Simulation summary

crystal; space group; system; method; remark; result; experimental value
Fe2Be3B; R-3m, rhombohedral; -; r²SCAN; -; "largest atomic moment 2.43 μB; magnetisation 1.09 T; size of the spin polarisation at Fermi level 39 %; lead of parallel spins over the best other order 114 meV per magnetic atom"; -
Li2HgSnSe4; I-42m, tetragonal; -; G0W0@r²SCAN, with spin-orbit coupling where it matters, averaged at 300 K, over all directions; -; mean hole mass by G0W0 0.943 mₑ; -
TiOF; Pmn21; -; rev-vdW-DF2; the magnetic order is undecided; "largest atomic moment 0.66 μB; magnetisation 0.34 T; size of the spin polarisation at Fermi level 100 %; lead of parallel spins over the best other order 2 meV per magnetic atom"; -
Cu2ZnSnTe2Se2; C2, monoclinic; -; HSE; -; "calculated least direct gap 0.67 eV; density 5.76 g/cm³; energy above competing phases 21 meV/atom"; -
YRh4Ge2; Pnma, orthorhombic; (110) facet; r²SCAN; -; surface energy 1.75 J/m²; -
Mg3ZnSe4; Pmn21; -; r²SCAN; -; volume 25.3 Å³ per atom; -
Mg2HgF6; P42/mnm, tetragonal; -; r²SCAN; -; volume 12.7 Å³ per atom; -
Cu2BeGeSe4; I-4, tetragonal; -; HSE; -; "calculated least direct gap 1.57 eV; density 5.33 g/cm³; energy above competing phases -9 meV/atom"; -
Cu2MnTe3; P21/m, monoclinic; -; r²SCAN; -; energy of formation -0.25 eV per atom; -
chalcopyrite CdSnAs2; I-42d; -; HSE; -; calculated band gap 0.27 eV; band gap = 0.26 eV
Li3ScAs2; P-3m1, trigonal; -; r²SCAN; -; energy of formation -1.05 eV per atom; -
SrWN3; P1, triclinic; -; DD-r²SCANH with spin-orbit coupling; -; calculated band gap 2.09 eV; -